First-principles data

revTPSS predicts that half-Heusler ZrCoSb has an E_form of -0.8 eV/atom. r2SCAN+U gives triclinic Li3Co2Fe2O8 (lithium cobalt iron oxide) (P-1) an E_form of -1.6 eV/atom. r2SCAN meta-GGA gives V4MnIr5 (P4/mmm) an E_form of -0.5 eV/atom. r2SCAN meta-GGA gives tetragonal intermetallic Sm5Ga3 (I4/mcm) an E_form of -0.5 eV/atom. r2SCAN meta-GGA gives tetragonal intermetallic Sm2Pd2In (P4/mbm) an E_form of -0.9 eV/atom. r2SCAN+rVV10 predicts that triclinic IrMoTe4 (iridium molybdenum telluride) (P1) has an E_form of -0.3 eV/atom. r2SCAN meta-GGA gives Rb2AmO3 (C2/m) an E_form of -2.2 eV/atom. HSE06 hybrid DFT gives monoclinic BiMnO3 (C2/c) an E_form of -1.5 eV/atom. r2SCAN0 predicts that corundum-type Ti2O3 (R-3c) has an E_form of -3.3 eV/atom. In experiments on it, the formation enthalpy is -1521 kJ/mol (298 K, Kubaschewski thermochemical tables). r2SCAN0 gives tetragonal intermetallic Ti2Ag (I4/mmm) an E_form of 0.0 eV/atom. When it is measured, the formation enthalpy is -6.901 kJ/mol (powder, direct synthesis calorimetry). r2SCAN meta-GGA gives monoclinic NaCu2(SeO4)2(OH)2 (C2/m) an E_form of -0.9 eV/atom. r2SCAN+rVV10 gives orthorhombic Ca5Sb2P (Pnma) an E_form of -1.3 eV/atom. r2SCAN meta-GGA gives orthorhombic intermetallic Cr3Ni13 (Amm2) an E_form of 0.0 eV/atom. r2SCAN meta-GGA predicts that monoclinic Li2CeBiSe4 (lithium cerium bismuth selenide) (P2/m) has an E_form of -1.4 eV/atom. r2SCAN+rVV10 predicts that triclinic La6ReI10 (lanthanum rhenium iodide) (P-1) has an E_form of -1.5 eV/atom. r2SCAN+rVV10 gives monoclinic intermetallic Ba2CuGa (Cm) an E_form of -0.2 eV/atom.